DFT-PBE run on orthorhombic Sc₂Mn₄Al₃C₃ (Cmcm, no. 63) finished: energy of formation = -0.42 eV per atom
WC run on SnCdSe2, sheet, +3% uniaxial strain along a shortest lattice vector finished: calculated band gap = 1.14 eV
DFT (LDA) run on rhombohedral Ag₃BO₃ (R32, no. 155), +2.4% strain along [0001], no Poisson relaxation finished: energy relative to the unstrained cell = 2.112 meV/atom, uniaxial stress, positive in tension = 2.165 GPa
LDA+SOC run on monoclinic HfSiP₂I₂ (Pm, no. 6), pressure: 0.5 GPa finished: density of states within about 0.2 eV of the Fermi level = 0.192 states/eV per atom
B3LYP run on GeSiO4 (Cc), on the lattice of SnSiO4 finished: calculated band gap = 6.40 eV
PET-MAD-S 1.6 (machine-learned potential) run on orthorhombic CsInCl₂ (Cmcm, no. 63) (remark: without LO-TO splitting) finished: top optical phonon = 161 cm⁻¹
TPSS run on orthorhombic In₃Al₂N₂Sb₃ (Imm2, no. 44) (remark: doubtful: it includes the strain energy of another functional's geometry) finished: energy of formation = 0.04 eV per atom
LAK run on InAl2Bi3 (I-4m2) (remark: doubtful: it includes the strain energy of another functional's geometry) finished: energy of formation = 0.02 eV per atom
DFT-r2SCAN run on tetragonal Ba₂GaSbO₆ (P4/mmm, no. 123) finished: energy of formation = -2.39 eV per atom
DFT-PBE run on TlGaSSe (R3m) finished: volume = 24.2 Å³ per atom
DFT-r2SCAN run on orthorhombic Ti₃NbSi₂Ge₂ (Pmmm, no. 47) finished: calculated band gap = 0.00 eV
DFT-PBE run on monoclinic Zr₄PtSi₃ (Pm, no. 6) finished: density = 7.235 g/cm³, mean distance to the nearest neighbour = 2.633 Å, lattice constant a = 5.385 Å, lattice constant b = 3.827 Å, lattice constant c = 7.174 Å, β of the conventional cell = 90.08 °
PET-MAD-S 1.6 (machine-learned potential) run on 6H-ZnS, P63mc starting geometry (form 2) finished: energy of formation = -1.02 eV per atom [expt.: ZnS (phase not stated): formation enthalpy -205.98 kJ/mol, or -1.0674 eV/atom (298.15 K)]
DFT-PBEsol run on MgZn4O5 (R-3m), -0.5% biaxial strain in the (0001) plane finished: volume = 9.6 Å³ per atom
DFT-HSE06 run on monoclinic PbGeCO₆ (P2, no. 3) finished: calculated smallest direct gap = 2.510 eV
DFT-PBE run on MgAg2Sc (Fm-3m) finished: density of states within about 0.2 eV of the Fermi level = 0.731 states/eV per atom, mean Fermi velocity = 4.885 10⁵ m/s, shear modulus (Hill average) = 27.85 GPa, Young's modulus (Hill average) = 74.14 GPa, elastic constant C11 = 92.91 GPa, elastic constant C12 = 63.39 GPa
DFT-PBE run on orthorhombic ordered Hf₀.₂₅Ti₀.₇₅O₂ (Immm, no. 71), under biaxial strain of +2.4% in the (001) plane finished: calculated band gap = 1.82 eV
PBE+D3(BJ) run on SbSI (Pnma), +2% biaxial strain in the (001) plane finished: longest distance from Sb to its first shell of neighbours = 2.705 Å, strain normal to the (001) plane = -1.561 %
DFT-PBE run on orthorhombic ZrPtSi (Pnma, no. 62), +0.75% [100]/[001] shear strain finished: mean distance to the nearest neighbour = 2.587 Å, shortest distance from Zr to its first shell of neighbours = 2.772 Å, longest distance from Zr to its first shell of neighbours = 3.514 Å
DFT-PBE run on half-Heusler MnNiSb finished: volume = 17.1 Å³ per atom [expt.: volume 17.16 Å³/atom (diffraction)]
DFT-PBE run on tetragonal KHg₄As₃ (P4/mmm, no. 123) finished: volume = 27.0 Å³ per atom
DFT-r2SCAN run on W7Mo (C2/m), -1.2% biaxial strain in the (001) plane finished: density of states within about 0.2 eV of the Fermi level = 0.429 states/eV per atom, energy relative to the unstrained cell = 8.265 meV/atom, mean in-plane stress, positive in tension = -7.075 GPa
GFN1-xTB (tight binding) run on monoclinic GeSi₂N₄ (Pm, no. 6), +2.25% [001]/[010] shear strain finished: calculated smallest direct gap = 4.167 eV
DFT-r2SCAN run on monoclinic Ga₂Al₂N₃As (Cm, no. 8) finished: density of states within about 0.2 eV of the Fermi level = 0.046 states/eV per atom
DFT-PBEsol run on tetragonal PrFe₂Ge₂ (I4/mmm, no. 139) (remark: doubtful) finished: density of states within about 0.2 eV of the Fermi level = 1.412 states/eV per atom, spin polarisation near the Fermi level = 60.90 %, largest spin moment on one atom = 1.881 μB
TPSS run on Ge3N4 (P31c) finished: calculated smallest direct gap = 2.049 eV
DFT-PBEsol run on orthorhombic CrO₂ (Pbcn, no. 60) finished: volume = 9.2 Å³ per atom [expt.: CrO2 (P42/mnm): volume 9.50 Å³/atom (diffraction)]
DFT-PBEsol run on In4N3F3 (C2), on the lattice of Sc4N3F3 finished: calculated band gap = 0.20 eV
rev-vdW-DF2 run on orthorhombic HfZr₂NbO₈ (Pmm2, no. 25) (remark: doubtful) finished: density of states within about 0.4 eV of the Fermi level = 0.256 states/eV per atom
DFT-PBEsol run on orthorhombic Ru₄RhCo₃ (Pmm2, no. 25), under biaxial strain of -2% in the (001) plane finished: density of states within about 0.2 eV of the Fermi level = 1.183 states/eV per atom, spin polarisation near the Fermi level = 2.05 %, largest spin moment on one atom = 0.855 μB, mean in-plane stress, positive in tension = -12.40 GPa
PET-MAD-S 1.6 (machine-learned potential) run on Al2CuSn (P4mm) (remark: without LO-TO splitting) finished: top optical phonon = 288 cm⁻¹
DFT (LDA) run on rock-salt ErSb, under biaxial strain of +1% in the (111) plane finished: density of states within about 0.2 eV of the Fermi level = 8.404 states/eV per atom, mean Fermi velocity = 0.427 10⁵ m/s, spin polarisation near the Fermi level = -94.44 %, largest spin moment on one atom = 2.517 μB [expt.: unstrained ErSb (Fm-3m): ordered moment 7 μB (powder, for Er, neutron diffraction)]